Simulation summary

According to DFT-PBE, Mg2HfSiO6 (R3) has a calculated energy gap of 4.85 eV.
At the DFT-PBEsol level, Na₄Pd₃AuPb₄ (No. 21) shows an average volume per atom of 22.4 A^3/atom.
At the r2SCAN+rVV10 level, Mn₂Fe₂PtNi₅ (No. 99) (+1% [001] uniaxial strain) shows an average volume per atom of 12.0 A^3/atom.
According to DFT-r2SCAN, PdNiGeSi (No. 99) (biaxial ε_∥ = +0.8%, (100) plane) has an electronic density of states near the Fermi level (within about 0.2 eV) of 0.282 states/eV per atom.
At the DFT-PBEsol level, Mn3FeSi4 (R3) (+4.5% shear strain between [1-100] and [11-20]) shows an average nearest-neighbour interatomic distance of 2.258 Å, a shortest Si–X distance (X in the first shell) of 2.234 Å and a d_max from Si to its first coordination shell of 2.831 Å.
According to DFT-PBE, PbCdS₂ (No. 8) (-1.5% [001] uniaxial strain) has a d_max from Pb to its first coordination shell of 3.016 Å and a strain averaged over the two transverse directions of 0.513 %.
At the DFT (LDA) level, ScNbAs₂ (No. 187) (10 GPa) shows a calculated energy gap of 0.00 eV.
According to PBE+D3(BJ), In₃GaO₆ (No. 146) has a ΔH_f of -1.69 eV per atom.
At the CHGNet 0.3.0 (machine-learned potential) level, rutile tantalum dioxide (No. 136) (6 GPa) shows an average volume per atom of 11.7 A^3/atom. As measured, TaO2 (I41/a) at ambient pressure has a volume of 11.31 Å³/atom (diffraction).
At the SevenNet-l3i5 (machine-learned potential) level, NaLaSn₂O₆ (No. 225) (2.5 GPa) shows an average volume per atom of 13.3 A^3/atom.
At the DFT-PBE level, RuRhNi₂Al₄ (No. 166) shows an electronic density of states near the Fermi level (within about 0.2 eV) of 0.544 states/eV per atom.
According to PBE+D3(BJ), silver indium sulfide (No. 166) has an average volume per atom of 19.6 A^3/atom. As measured, it has a volume of 19.76 Å³/atom (diffraction).
At the PBEsol+U level, titanium orthosilicate (No. 3) (-3.6% [010] uniaxial strain) (remark: doubtful) shows an electron effective mass of 2.01 m0.
At the PET-MAD-S 1.6 (machine-learned potential) level, HgZnS₂ (No. 186) (in the HgZnSe₂ lattice) shows a bulk elastic modulus of 31 GPa.
According to RPBE, niobium ditelluride (No. 160) has an electronic density of states near the Fermi level (within about 0.2 eV) of 0.913 states/eV per atom and a mean carrier speed at the Fermi energy of 2.552 10⁵ m/s.
According to rev-vdW-DF2, CoCuTe₃ (No. 12) (biaxial ε_∥ = +2%, (001) plane) has an electronic density of states near the Fermi level (within about 0.2 eV) of 0.834 states/eV per atom, a spin polarization around the Fermi energy of -25.30 %, a max. atomic spin moment m_s of 0.744 Bohr magnetons, an energy relative to the unstrained structure of 5.964 meV/atom and a mean in-plane stress σ_∥ (positive = tensile) of 2.014 GPa.
According to DFT (LDA), RuFe₃C₄ (No. 146) (biaxial ε_∥ = -0.75%, (112̄0) plane) (remark: doubtful: the gap is so narrow that the bands may be inverted) has an electron effective mass of 1.30 m0.
According to GLLB-SC, Ga₅AlAs₆ (No. 156) has a calculated energy gap of 0.81 eV.
According to SevenNet-l3i5 (machine-learned potential), Ca₂SiCO₆ (No. 155) (+2.4% biaxial strain parallel to (0001), zero out-of-plane strain) has an energy relative to the unstrained structure of 9.032 meV/atom and a mean in-plane stress σ_∥ (positive = tensile) of 4.223 GPa.
According to DFT-r2SCAN, La2SnN2S2 (P-6m2) (at 2 GPa) has a relative change in volume ΔV/V_0 of -2.092 %.
According to DFT-r2SCAN, MoRuN (No. 119) (12 GPa) has an a-axis lattice constant of 4.106 Å, a unit-cell parameter c of 8.023 Å, a density of 10.36 g/cm^3, an average nearest-neighbour interatomic distance of 2.049 Å, a shortest Ru–X distance (X in the first shell) of 2.058 Å and a d_max from Ru to its first coordination shell of 2.146 Å.
According to DFT-PBEsol, yttrium scandate (No. 156) has a density of 4.989 g/cm^3, an average nearest-neighbour interatomic distance of 2.153 Å, an a-axis lattice constant of 3.513 Å, a unit-cell parameter c of 5.662 Å and an average of the 7 shortest interatomic distances from the Y site of 2.318 Å. Experimentally, YScO3 (perovskite, Pnma) has a density of 4.931 g/cm³ (from unit-cell volume).
At the HSEsol level, B₂AsSb (No. 160) (-1% [0001] uniaxial strain) shows a calculated direct gap E_g,dir of 2.197 eV.
At the DFT-PBEsol level, thortveitite-type Mg2As2O7 (C2/m) (+1.5% biaxial strain in the (010) plane) shows an energy relative to the unstrained structure of 2.450 meV/atom and a mean in-plane stress σ_∥ (positive = tensile) of 2.188 GPa.